Calculated properties

zavaritskite (bismuthyl fluoride) was studied in PET-OMat-S (machine-learned potential), where its atomic volume equals 15.6 A^3/atom. In experiments on BiOF (P4/nmm), the volume is 14.57 Å³/atom (diffraction).
Within r2SCAN, BaMn3O4 in Cmmm is found to have an atomic volume of 15.4 A^3/atom.